HSE predicts that a Sn-for-Bi substitution (Sn_Bi) in BiCa₂SbO₆ (space group R3, rhombohedral) (1 out of 4) (remark: doubtful: it includes the strain energy of another functional's geometry) has a substitution energy E_sub of 0.2 eV.

LDA predicts that a neutral In vacancy in In2CuMnS4 (space group I-42m) (32-atom cell, from the pure elements) (remark: doubtful: it includes the strain energy of another functional's geometry) has an E_form of 0.2 eV.

HSE gives the (001) facet of monoclinic ZnAs₂ (7.8 Å thick film) an ionization potential (IP) of 5.0 eV.

r²SCAN gives GaIr₂Mg₂ (space group P4/mbm, tetragonal) a lattice parameter a of 6.329 Å and a unit-cell edge length c of 4.179 Å.

LDA predicts that ZnPt₄Sc₂Si₃ (space group P4̄m2, tetragonal) has a near-Fermi-level density of states (DOS, window half-width ≈ 0.4 eV) of 0.578 states/eV per atom.

GGA-PBEsol predicts that Sr4Zn2N2AsP (space group Pm) has a longitudinal wave velocity of the polycrystalline aggregate of 4.712 km s⁻¹, an isotropic aggregate VS of 2.729 km s⁻¹ and a θD from elastic constants of 323.5 K.

GGA-PBEsol gives a P-for-N substitution (P_N) (site 1 of 7) in NbTi₅ZrN₇ (space group Cm, monoclinic) (1 out of 21) a near-Fermi-level density of states (DOS, window half-width ≈ 0.4 eV) of 0.420 states/eV per atom.

PET-OMat-S (machine-learned potential) predicts that TaWMo2C4 (space group P3m1) has a VRH shear modulus G of 213.7 GPa, a Hill-averaged Young's modulus of 529.1 GPa, a C11 of 598.4 GPa, a C12 of 186.0 GPa, a C13 of 174.3 GPa and a C33 of 778.1 GPa.

ωB97X gives AlLiSe₂ (space group I4̄2d, tetragonal) a calculated maximum gap around the Fermi energy of 8.410 eV and a calculated gap between the highest occupied and lowest unoccupied levels of 8.410 eV. Experiment gives AlLiSe2 (Pna21) a band gap of 3.6 eV (powder, optical band gap).

GGA-PBEsol gives a neutral Sn-site vacancy (V_Sn) in SnSr₂Sb₂ (space group P4/mbm, tetragonal) (30-atom supercell) a near-Fermi-level density of states (DOS, window half-width ≈ 0.4 eV) of 0.455 states/eV per atom.

r²SCAN gives the (110) facet of La₅PSe₄ (space group I4/mmm, tetragonal) (9.0 Å thick film) a near-Fermi-level density of states (DOS, window half-width ≈ 0.2 eV) of 0.437 states/eV per atom.

RS-DDH predicts that VNbTa₂O₁₀ (space group P4̄m2, tetragonal) has an absorption edge at α = 10 μm⁻¹ of 4.556 eV, a reflectance at 589 nm of 13.79 %, a 589 nm refractive index of 2.181, an extinction coefficient at 589 nm of 0.000, a 193 nm refractive index of 2.439 and an extinction coefficient at 193 nm of 1.249.